Q: What does MS2 give for the (11-20) facet of Ga1 Li1 Se2 (R3m, no. 160) (8.1 Å thick) (remark: doubtful: it includes the strain energy of another functional's geometry)?
A: The surface formation energy is 0.26 J/m^2.

Q: What does HSE give for a 2D slab of Al1 Ga5 Se6 (remark: doubtful)?
A: The ionization potential is 6.30 eV.

Q: What does PBEsol0 give for the K_{Ba} defect in cubic BaSnO₃ (25% K substitution)?
A: The calculated ε(lowest unoccupied) − ε(highest occupied) is 0.000 eV.

Q: What does GGA-PBE give for the (010) facet of Ge3 Si1 Sn2 (Cm, no. 8) (8.5 Å slab, dangling bonds saturated with H)?
A: The centre-to-centre vertical distance between the film's highest and lowest atoms other than hydrogen is 6.455 Å and the minimum interatomic distance excluding H atoms is 2.412 Å.

Task: estimate the WC result for the (11-20) facet of Nb1 S1 (P-6m2, no. 187) (6.5 Å thick).
Answer: work function φ 4.02 eV

Task: estimate the GGA-PBEsol result for the P_{O} defect in cubic CeO₂ (1/16 substitution).
Answer: total spin magnetic moment of the cell 1 μ_B and largest local spin magnetic moment μ_spin 0.247 μ_B

Task: estimate the r²SCAN result for the V_{P}⁰ defect (site 5 of 6) in Al5 In1 P6 (P3m1, no. 156) (cell size N_atoms = 48) (remark: doubtful: the moment doesn't fit the electron count, so bands are partly filled on this k-mesh).
Answer: calculated largest eigenvalue gap in the neighborhood of the Fermi level 0.222 eV and calculated ε(lowest unoccupied) − ε(highest occupied) 0.000 eV

Q: What does GGA-PBEsol give for the (100) facet of Ga1 O3 Sc1 (C2/m, no. 12) (18.8 Å thick)?
A: The calculated minimum vertical band gap is 3.486 eV.

Task: estimate the GGA-PBE result for the (111) surface of LaB6 (Pm-3m) (7.2 Å film).
Answer: work function φ 4.46 eV
Experiment gives the (111) surface of LaB6 (Pm-3m) a work function of 2.8 eV (single crystal, (111) face, 300 K, field-emission retarding potential).

Q: What does GGA-PBE give for the (100) facet of Ag2 Na2 O1 Te1 (Cmm2, no. 35) (8.2 Å thick)?
A: The average nearest-neighbor distance is 2.236 Å, the slab thickness d between the centres of the outermost atoms is 4.897 Å and the minimum interatomic distance is 2.102 Å.

Task: estimate the r²SCAN result for the (100) facet of C6 Mo1 Si2 Ti3 (C2, no. 5) (14.5 Å thick).
Answer: surface formation energy 1.53 J/m^2

Task: estimate the GGA-PBEsol result for Zn substituting for Pt in PtNi3Al4 (C2/m) (1 in 4).
Answer: lattice constant a 5.875 Å, unit-cell edge length b 11.61 Å, c 2.903 Å, average distance from the dopant site to its 14 nearest neighbors 2.730 Å and atomic volume change ΔΩ/Ω0 -0.134 %

Task: estimate the DFT-LDA result for a 2D slab of 3R-ZrCl₂ (thickness of 5 layers).
Answer: calculated minimum vertical band gap 1.442 eV

Q: What does GGA-PBEsol give for Ga1 In3 P4 (Amm2, no. 38)?
A: The lattice constant a is 4.076 Å, the unit-cell edge length b is 8.162 Å, the c is 11.55 Å, the density ρ is 4.649 g/cm³, the average nearest-neighbor distance is 2.453 Å and the average distance from P to its 4 nearest neighbors is 2.500 Å.

Task: estimate the GGA-PBEsol result for the (11-20) facet of Mo1 N2 V1 (P-6m2, no. 187) (4.2 Å thick).
Answer: average nearest-neighbor distance 1.900 Å, slab thickness d between the centres of the outermost atoms 2.886 Å and minimum interatomic distance 1.847 Å

Q: What does optB88-vdW give for the Cl_{O} defect (next to 1 Nb and 1 Ti) in Ba2 Nb1 O6 Ti1 (P4/mmm, no. 123) (8.33% Cl substitution)?
A: The electronic density of states near the Fermi level (within about 0.4 eV) is 0.273 states/eV per atom.